zinc-blende GaAs(110) slab in F-43m, t_film = 10.1 Å
functional: GGA-PBEsol
valence band maximum below the vacuum level: 4.95 eV
experiment: ionisation energy = 5.5 eV (zinc blende, single crystal, (110) face, cleaved in UHV)

stage-1 LiC6
functional: optB88-vdW
remark: doubtful: it includes the strain energy of another functional's geometry
E_form: -0.09 eV per atom

scheelite-type CaMoO4 in I41/a
functional: HSE06@PBE
calculated band gap: 5.20 eV
experiment: band gap = 3.87 eV (powder, optical band gap)

AlInP2 in P-4m2
functional: GGA-PBE
Voigt–Reuss–Hill shear modulus: 38.38 GPa
E_VRH: 97.67 GPa
energy relative to the composition-weighted average of InP and AlP in their F-43m forms: 14.53 meV atom⁻¹
isotropic Poisson ratio (VRH): 0.272
polycrystalline longitudinal elastic wave velocity vl: 5.826 km/s
polycrystalline transverse sound velocity: 3.259 km/s

MgAl2SiO6 in P-3m1
functional: PBE+D3(BJ)
a-axis lattice constant: 2.906 angstrom
c-axis length: 13.90 angstrom

WMoS3Se in P3m1, Cl-for-S substitution (Cl(S)) (site 2 of 3), doped with 16.7% chlorine
functional: PBE+D3(BJ)
a-axis lattice constant: 3.173 angstrom
c-axis length: 12.47 angstrom
average nearest-neighbor distance at the 3-coordinate dopant site: 2.582 angstrom
relative variation of the volume per atom: 1.070 %

Cs3BrI2(100) slab in Cmmm, t_film = 9.4 Å
functional: GGA-PBEsol
surface energy γ: 0.13 J/m^2

Sb2STe2 in R3m, sheet, 2 layers
functional: PBE+D3(BJ)
remark: doubtful
CBM depth below vacuum: 5.36 eV

Al3As2Sb(100) slab in Imm2, t_film = 8.3 Å
functional: HSE
valence band maximum below the vacuum level: 5.66 eV

ordered Ge0.25Si0.75 in P3m1
functional: GGA-PBEsol
volume per atom: 20.6 Å³/atom

HgZn2Se3(100) slab in Imm2, t_film = 4.1 Å
functional: GGA-PBEsol
surface energy γ: 0.27 J/m^2

WMoS2Se2 in Pm
functional: rev-vdW-DF2
E_form: -0.81 eV per atom